DFT-PBEsol run on tetragonal PdZr₂ [I4/mcm, no. 140] finished: bulk elastic modulus = 135 GPa
DFT-PBEsol run on tetragonal AgLuO₂Y [I4mm, no. 107] finished: bulk elastic modulus = 88 GPa
hybrid DFT (HSE06) run on monoclinic Ba₂In₃Mg [Cm, no. 8] finished: bulk elastic modulus = 31 GPa
PET-OMat-S (machine-learned potential) run on TaFeCoSi [F-43m] finished: bulk elastic modulus = 226 GPa
PET-OMat-S (machine-learned potential) run on orthorhombic RhW₃ [Immm, no. 71] finished: bulk elastic modulus = 271 GPa
hybrid DFT (HSE06) run on orthorhombic Ir₃Nb₂Pt₃ [Fmmm, no. 69] finished: bulk elastic modulus = 318 GPa
DFT-PBEsol run on tetragonal BaGa₄Si₃ [P4/mmm, no. 123] finished: bulk elastic modulus = 67 GPa
DFT-PBEsol run on orthorhombic Al₃Hf₂Pt [Cmmm, no. 65] finished: bulk elastic modulus = 139 GPa
DFT-PBEsol run on cubic CuRu₂W [Fm3̄m, no. 225] finished: bulk elastic modulus = 293 GPa
PET-OMAD-S (machine-learned potential) run on monoclinic HfO₂, at 4 GPa finished: bulk elastic modulus = 182 GPa [measured: HfO2 (P21/c): bulk modulus = 195 GPa (X-ray diffraction under pressure)]
PET-OMat-S (machine-learned potential) run on CoNi3Mn4 [Im-3m] finished: bulk elastic modulus = 164 GPa
hybrid DFT (HSE06) run on LuTl2InCl6 [R3] finished: bulk elastic modulus = 15 GPa
BLYP run on rhombohedral GeMg₂O₆Sn [R3, no. 146] finished: bulk elastic modulus = 132 GPa
hybrid DFT (HSE06) run on Pt3GeSi2 [C222] (remark: doubtful) finished: bulk elastic modulus = 168 GPa
hybrid DFT (HSE06) run on orthorhombic GePdSiTi [Pmn2₁, no. 31] finished: bulk elastic modulus = 135 GPa
PET-MAD-S 1.6 (machine-learned potential) run on Cs2Li2Cd2Se3S [C2] finished: bulk elastic modulus = 24 GPa
DFT-PBEsol run on cubic Mn₄RhTa [F4̄3m, no. 216] finished: bulk elastic modulus = 292 GPa
SevenNet-l3i5 (machine-learned potential) run on rhombohedral Ba₃Lu₄O₉ [R32, no. 155] finished: bulk elastic modulus = 107 GPa
MACE-MPA-0 (machine-learned potential) run on monoclinic AsKSSe [Cc, no. 9] finished: bulk elastic modulus = 10 GPa
PET-OMat-S (machine-learned potential) run on tetragonal Ba₂CaCdSr [P4/mmm, no. 123] finished: bulk elastic modulus = 12 GPa
DFT-PBEsol run on tetragonal AgPd₃Ti₂ [P4mm, no. 99] finished: bulk elastic modulus = 171 GPa
DFT-PBEsol run on WPtGe [P4/nmm] finished: bulk elastic modulus = 164 GPa
DFT-PBEsol run on P4Te3 [R-3m] finished: bulk elastic modulus = 65 GPa
DFT-PBEsol run on tetragonal BaF₈Pb₂Ra [P4/mmm, no. 123] finished: bulk elastic modulus = 67 GPa
MACE-MPA-0 (machine-learned potential) run on CaAuO2 [C2/m] finished: bulk elastic modulus = 76 GPa
MACE-MPA-0 (machine-learned potential) run on Mo3TiC4 [Cmmm] finished: bulk elastic modulus = 338 GPa
hybrid DFT (HSE06) run on cubic Ir₄Pb₅Sn₃ [P4̄3m, no. 215] finished: bulk elastic modulus = 109 GPa
MACE-MPA-0 (machine-learned potential) run on tetragonal BiPTl₂ [I4̄2d, no. 122] finished: bulk elastic modulus = 35 GPa
Stillinger-Weber (force field) run on Cd3ZnS3Te [R3m] finished: bulk elastic modulus = 62 GPa
PET-OMat-S (machine-learned potential) run on orthorhombic AuBa₄Mg₂PdSn₄ [Imm2, no. 44] finished: bulk elastic modulus = 32 GPa
DFT-PBEsol run on Mo4As7P [P3m1] finished: bulk elastic modulus = 121 GPa
PET-OMat-S (machine-learned potential) run on tetragonal Na₆S₂Se [I4/mmm, no. 139] finished: bulk elastic modulus = 24 GPa